Computed values

rhombohedral Sn₂C₃Si₃ (R3m)
functional: PET-OMAD-S (machine-learned potential)
formation energy: 0.4 eV per atom

orthorhombic ScNbO₄ (Cmmm)
functional: SevenNet-0 (machine-learned potential)
lowest optical phonon at the zone centre (negative if imaginary): -88.99 cm⁻¹

rhombohedral SnSi₄Ge₅ (R3m)
functional: GFN1-xTB (tight binding)
volume: 24 Å³ per atom

rhombohedral La₂TiBiO₆ (R3)
functional: DFT-HSE06
computed band gap: 1.5 eV

GeSi4C5 (R3m), on the lattice of SnSi4C5
functional: GFN1-xTB (tight binding)
computed smallest direct gap: 3.205 eV

cubic KHgCl₃ (Pm-3m), at 2 GPa
functional: RPBE
volume: 30 Å³ per atom

tetragonal YScInN₃ (I4mm)
functional: DFT-PBE
computed smallest direct gap: 0.709 eV

GdPb2Sn3 (P-421m)
functional: PBE+U
largest spin moment on one atom: 7.050 μB

PbSnO₂, 2D slab, +1.5% uniaxial strain along the shortest lattice vector, other dimensions fixed
functional: DFT-HSE06
remark: doubtful
ionization potential: 6.3 eV

hexagonal Ge₃Si₃N₈ (P-6), -2% (0001) biaxial strain
functional: DFT-PBE
computed band gap: 3.5 eV

rhombohedral InGaO₃ (R32), -2.4% (0001) biaxial strain
functional: RPBE
energy relative to the unstrained cell: 14.79 meV/atom
mean in-plane stress, positive in tension: -8.356 GPa

orthorhombic TiHfS₄ (Cmmm)
functional: PET-OMAD-S (machine-learned potential)
lowest optical phonon at the zone centre (negative if imaginary): 38.88 cm⁻¹

hexagonal CsSi₃VO₉ (P-6c2)
functional: PBE+U
formation energy: -2.9 eV per atom

NiAs-type PtSb
functional: DFT-PBEsol
volume: 21 Å³ per atom
lab value: volume = 20.20 Å³/atom (diffraction)

TaWS4, sheet, +1.2% biaxial strain in its plane
functional: DFT-PBE
work function: 5.9 eV

orthorhombic HfTi₃Si₄ (Pmn2₁), Pmn21 configuration, 40% heteroatomic pairs
functional: MACE-MPA-0 (machine-learned potential)
volume: 15 Å³ per atom